DFT results

[derived from HSE06 and from r2SCAN's bands with HSE06's correction to the gap (with spin-orbit coupling)] Ni2In-type strontium dihydride: theoretical SOC-corrected band gap = 2.17 eV
[r2SCAN, at 300 K with vibrations] Pr2Ni5B4 [C2/m, no. 12]: mean atomic volume at room temperature (r²SCAN, lattice vibrations included) = 12.62 Å³ per atom
[r2SCAN+rVV10] MgCdSn2P4 [I-4, no. 82]: theoretical EP at the smallest direct gap = 3.62 eV, theoretical blueshift of the optical absorption onset from the electronic band gap = 0.10 eV
[r2SCAN+rVV10] Cs3PtAu2 [P6_3/mmc, no. 194]: D_calc = 7.37 g/cm3, energy above the convex hull of competing phases = 19 meV atom⁻¹, crystal binding energy relative to isolated atoms = 2.94 eV per atom, density of states at the Fermi level = 0.31 per eV per atom
[DFT-r2SCAN] KLiF2 [Pnma, no. 62]: bulk modulus B0 = 36 GPa
[r2SCAN+rVV10] Sr(ClO3)2 (strontium chlorate) [Fdd2, no. 43]: ΔEf = -0.93 eV per atom [measured: formation enthalpy = -766 kJ/mol (single crystal, 298 K)]
[phonons alone in r2SCAN, at 300 K] Mg2IrH2 [I4/mmm, no. 139]: electronic mean free path ℓ at room temperature = 8.8 nm
[DFT-r2SCAN] Pr3Al5O12 garnet: pressure dependence of the mean index of refraction d⟨n⟩/dP = 0.09 10⁻³ per GPa, highest photoelastic stress coefficient = 1.84 per TPa, maximum acousto-optical figure of merit n⁶p²/(ρv³) for longitudinal sound waves = 0.08 10⁻¹⁵ s³/kg, maximum Brillouin figure of merit n⁷p²/(ρv) = 6.6 10⁻⁹ m² s/kg
[DFT-r2SCAN] Li2RuO3 (lithium ruthenate) [P2_1/m, no. 11], no spin: ΔEf = -1.70 eV per atom
[HSE06+D3] Ba3O2(CN2) [P-3m1, no. 164]: ΔEf = -1.78 eV per atom
[DFT-r2SCAN] PbBi2Ta2O9 [Fmm2, no. 42]: optical dielectric constant = 5.50, lowest zone-center optical phonon frequency = 26 1/cm, highest optical phonon frequency for q → 0 including the nonanalytic term = 795 1/cm
[DFT-HSE06] GaAl2N3 [Cmc2_1, no. 36]: theoretical Eg = 4.80 eV [measured: GaAl2N3 (alloy, P63mc): band gap = 4.87 eV (film, optical transmittance and reflectance)]
[r2SCAN+rVV10] PbSnCl4 [P2/m, no. 10] (remark: without LO-TO splitting): top zone-centre optical mode = 191 1/cm
[DFT-HSE06] Hg2WTe2O8 [P-1, no. 2]: theoretical Eg = 3.98 eV
[DFT-r2SCAN] Li3SbS4 [Pmn21]: max. k_t² = 2.0 %, maximum longitudinal piezoelectric coefficient d33 = 7.3 pC/N, largest e33 over all crystal orientations = 0.26 C/m², highest e31,f of a substrate-clamped film = 0.24 C/m², piezoelectric voltage coefficient g33 along the direction of its maximum = 117.3 mV m/N, maximum energy harvesting figure of merit e31,f²/ε = 1.0 GPa
[DFT-r2SCAN] LiAlGe [P4/nmm, no. 129]: mean atomic volume = 18.2 Å³ per atom [measured: LiAlGe (F-43m): volume = 17.81 Å³/atom (293 K, diffraction)]